Computed values

Crystal; Symmetry; System; Theory; Remark; Theoretical band gap [eV]; experiment
Al1 O4 V1 Zn1; Imma, No. 74; -; DFT-HSE06; doubtful; 2.01; -
Bi1 Sb1 Te3; P2/m, No. 10; at 0.5 gigapascals; HISS+SOC; doubtful: the k-points may have missed a band edge, or a crossing of bands; 0.29; -
Si; P21/m; -; DFT-r2SCAN; -; 0.45; Si (diamond cubic, Fd-3m): band gap = 1.17 eV (0 K, literature experimental gap versus temperature)
Ag1 F6 Ga1 Sn1; P3, No. 143; -; ωB97X; -; 9.88; -
ordered CdS₀.₂₅Se₀.₇₅; Pm, No. 6; -; DFT-PBEsol; -; 0.61; -
Al3 As2 Ga2 In1 P4; C2, No. 5; -; SCAN; -; 1.77; -
Ca1 F6 Sn1; Fm-3m, No. 225; -; DFT-HSE06; -; 8.10; -
ordered Mg₀.₅Zn₀.₅S; P3m1, No. 156; at 4 gigapascals; MS2; -; 3.11; -
Hf1 Mo2 Ta1; P4/mmm, No. 123; -; PBEsol+DMFT; -; 0.00; -
Bi1 Sb1 Se1 Te2; C2/m, No. 12; -; HSE12s; -; 0.50; -
M-type yttrium tantalate; -; under uniaxial strain of +3% in the [100] direction, other dimensions fixed; DFT-HSE06; -; 5.81; unstrained YTaO4 (C2/c): band gap = 5.0 eV (transmittance)
Ga7AlN8; R3m; -; DFT (LDA); -; 2.12; -